{"formula": "ordered Ta₀.₅Nb₀.₅N", "sg": "P6̄m2", "case": "+1% equibiaxial strain in (0001)", "xc": "PBE", "cell volume per atom [Å³/atom]": 10.9}
{"formula": "SiGe", "sg": "I-4m2", "xc": "r2SCAN", "cell volume per atom [Å³/atom]": 21.4}
{"formula": "HfTa₃C₄", "sg": "C2/m", "xc": "PET-OMat-S (machine-learned potential)", "cell volume per atom [Å³/atom]": 11.5}
{"formula": "BaFe2HfO6", "sg": "R3", "xc": "PBE", "cell volume per atom [Å³/atom]": 12.7}
{"formula": "ZrTi6N7", "sg": "C2/m", "case": "-1.5% biaxial strain in the (001) plane", "xc": "GFN1-xTB (tight binding)", "cell volume per atom [Å³/atom]": 9.1}
{"formula": "wurtzite CuCl", "sg": "P63mc", "case": "-1.6% uniaxial strain along [1-100]", "xc": "r2SCAN+D3(BJ)", "cell volume per atom [Å³/atom]": 18.8, "experiment": "unstrained CuCl (P63mc): volume 21.25 Å³/atom (diffraction)"}
{"formula": "ordered ZnS₀.₅Te₀.₅", "sg": "P4̄m2", "case": "-1.5% equibiaxial strain in (110)", "xc": "rev-vdW-DF2", "cell volume per atom [Å³/atom]": 24.3}
{"formula": "ordered Mg₀.₇₅Zn₀.₂₅O", "sg": "Pmm2", "case": "+0.75% equibiaxial strain in (010)", "xc": "rigid-ion Morse (force field)", "cell volume per atom [Å³/atom]": 11.3}
{"formula": "Mg₂ZnO₃", "sg": "P3̄m1", "case": "+2% equibiaxial strain in (0001)", "xc": "PBE+D3(BJ)", "cell volume per atom [Å³/atom]": 9.9}
{"formula": "HfZr₂TaSi₄", "sg": "Pmmm", "xc": "PET-OMAD-S (machine-learned potential)", "cell volume per atom [Å³/atom]": 16.9}
{"formula": "Hf₃V₃Al₆C₁₀", "sg": "P3̄m1", "xc": "MACE-MPA-0 (machine-learned potential)", "cell volume per atom [Å³/atom]": 11.1}
{"formula": "NbRu₂Ag", "sg": "Fm3̄m", "xc": "PBEsol", "cell volume per atom [Å³/atom]": 15.2}
{"formula": "InGaNSb", "sg": "R3m", "case": "-1.6% strain applied along the [0001] axis", "xc": "PBEsol", "cell volume per atom [Å³/atom]": 21.3}
{"formula": "ordered Sc₀.₇₅Al₀.₂₅N", "sg": "R3̄m", "xc": "PBEsol", "cell volume per atom [Å³/atom]": 10.5}
{"formula": "m-zirconium(IV) oxide", "xc": "PET-OMAD-S (machine-learned potential)", "cell volume per atom [Å³/atom]": 11.6, "experiment": "volume 11.73 Å³/atom (298 K, diffraction)"}
{"formula": "Ga2AsBi", "sg": "P-4m2", "xc": "PBE", "cell volume per atom [Å³/atom]": 28.5}
{"formula": "WVO₄", "sg": "Cmmm", "case": "+0.5% strain applied along the [010] axis", "xc": "PET-OMat-S (machine-learned potential)", "remark": "doubtful: it relaxed to a cell whose proportions differ from the given one's by over 8%", "cell volume per atom [Å³/atom]": 11.5}
{"formula": "2H-carborundum", "case": "starting prototype: wurtzite", "xc": "MEAM (force field)", "cell volume per atom [Å³/atom]": 10.3, "experiment": "volume 10.34 Å³/atom (diffraction)"}
{"formula": "WPF", "sg": "P6̄m2", "xc": "PBE+D3(BJ)", "cell volume per atom [Å³/atom]": 14.7}
{"formula": "In₆PAs₅", "sg": "Cm", "case": "-1.5% equibiaxial strain in (100)", "xc": "MACE-MPA-0 (machine-learned potential)", "cell volume per atom [Å³/atom]": 28.8}
{"formula": "rhombohedral elemental antimony", "case": "+2.4% equibiaxial strain in (0001)", "xc": "PET-OMat-S (machine-learned potential)", "cell volume per atom [Å³/atom]": 32.6, "experiment": "unstrained Sb (R-3m): volume 30.21 Å³/atom (299 K, diffraction)"}
{"formula": "ordered GaP₀.₆As₀.₄", "sg": "R3m", "xc": "r2SCAN+D3(BJ)", "cell volume per atom [Å³/atom]": 20.9}
{"formula": "Mn2Pb2SnO8", "sg": "C2", "xc": "PBE+U", "cell volume per atom [Å³/atom]": 16.6}
{"formula": "demicheleite-(Br) (bismuth thiobromide)", "xc": "PBE+D3(BJ)", "cell volume per atom [Å³/atom]": 26.8, "experiment": "volume 26.00 Å³/atom (diffraction)"}